With PET-OMAD-S+D3(BJ) (machine-learned potential), we obtain for Sn substituting for Hf (site 1 of 3) in Hf3SSe5 [P3m1] (1 in 12) a substitution energy E_sub of 3.51 eV.

With PBE+D3(BJ), we obtain for trigonal ordered Hg0.5Zn0.5Se(11-20) surface [P3m1] (film 8.5 angstroms in thickness) an ionization potential of 5.66 eV.

With optB88-vdW, we obtain for a sheet of CdSiSeTe2 [R3m] (2 layers) a D(E) averaged from about 0.2 eV below to about 0.2 eV above EF of 0.436 states/eV per atom.

Calculations on Mn substituting for Zn (site 4 of 4) in CdZn2O3 [Cm] (25% Mn) with AM05+U yield a net spin magnetic moment per cell of 4.98 Bohr magnetons and a maximum spin magnetic moment on a single atom of 4.525 Bohr magnetons.

Calculations on tetragonal LiGaO2(001) surface [I41/amd] (film 4.3 angstroms in thickness) with DFT-LDA (remark: doubtful: it includes the strain energy of another functional's geometry) yield a surface energy γ of 1.40 J m-2.

With PET-OMat-S (machine-learned potential), we obtain for a neutral Ga vacancy in Ti2GaAl [Cmmm] (under +0.75% of biaxial strain in the (100) plane ({100} on the underlying tetragonal axes), 32-atom cell, from the pure elements) a formation enthalpy of 2.50 eV.

With MACE-MPA-0 (machine-learned potential), we obtain for lacunar spinel Mo4GaSe8 a V/N of 21.0 Å3/atom. Experiment gives it a volume of 20.28 Å³/atom (300 K, diffraction).

With GGA-PBE, we obtain for monoclinic GaAl2(100) surface [C2/m] (film 21.1 angstroms in thickness) (remark: doubtful) a D(E) averaged from about 0.2 eV below to about 0.2 eV above EF of 0.382 states/eV per atom.